First-principles data

| formula | space group | system | method | remark | result | experiment |
|---|---|---|---|---|---|---|
| AgInGe2O6 | #148 | - | GGA-PBEsol | - | formation energy -1.37 eV/atom | - |
| In2Ga2GeO8 | #1 | Hg incorporated on the Ga sublattice (6-fold site), 1 in 4 | GGA-PBEsol | - | lattice constant a 3.294 Å; lattice constant b 6.540 Å; lattice constant c 7.986 Å; mean distance from the doped site to its 6 nearest neighbours 2.324 Å; change in volume per atom 2.976 % | - |
| CuSb4AlTe8 | #12 | - | HSE06 | doubtful: the step to a band edge, which was taken from another method's bands, may not hold here | calculated band gap 0.00 eV | - |
| NaHF2 (sodium hydrogen fluoride) | #166 | Pt incorporated on the Na sublattice, 1 in 8 | HSE06 | - | calculated widest gap near the Fermi level 3.442 eV; calculated gap between filled and empty levels 3.442 eV; net spin moment of the cell 1 μB; largest spin moment on one atom 0.873 μB | - |
| YScInN3 | #44 | Sn incorporated on the In sublattice, 1 in 5 | GGA-PBE | - | lattice constant a 3.332 Å; lattice constant b 4.754 Å; lattice constant c 9.944 Å; mean distance from the doped site to its 6 nearest neighbours 2.322 Å; change in volume per atom -0.127 % | - |
| YCI | #12 | two-dimensional crystal, 1 layer | r²SCAN | doubtful: it includes the strain energy of another functional's geometry | formation energy -1.17 eV/atom | - |
| (100)-oriented Sn2SSe surface | #31 | 4.1 Å film | GGA-PBE | - | ionization potential 4.92 eV | - |
| Zr2Au | I4/mmm | - | GGA-PBE | - | density of states within about 0.2 eV of the Fermi level 0.525 states/eV per atom; mean Fermi velocity 4.182 10⁵ m/s | - |
| WMoO6 | #6 | - | rev-vdW-DF2 | - | volume 12.7 Å³/atom | - |
| (001)-oriented B1 lead(II) selenide surface | - | 6.2 Å film | SevenNet-l3i5 (machine-learned potential) | - | surface energy 0.11 J/m2 | - |
| NbSSe | #186 | two-dimensional crystal, 2 layers | LDA | doubtful | work function 6.10 eV | - |
| Na2CO3 (soda ash) | #12 | - | GGA-PBEsol | - | volume 11.4 Å³/atom | volume = 11.39 Å³/atom (110 K, diffraction) |
| Al2SeS | #187 | neutral S vacancy, 32-atom cell | rev-vdW-DF2 | - | mean outward shift of the defect site's first shell of neighbours -0.148 Å; largest shift of a host atom 0.149 Å | - |
| MgO (magnesia) | - | thin (110)-oriented layer, about 7 Å thick | RPBE | - | electron affinity 2.57 eV | - |
| ZrTa2 | I4/mmm | - | EAM (force field) | - | volume 19.4 Å³/atom | - |
| (11-20)-oriented Na2Li2TeSe surface | #160 | 4.7 Å film | PET-MAD-S 1.6 (machine-learned potential) | - | surface energy 0.26 J/m2 | - |